How well do first-principles methods describe C5H5Cs (Pnma)?

Volume. Measurements give 13.10 Å³/atom (298 K, diffraction). Calculations give 12.18 Å³/atom with r²SCAN+rVV10.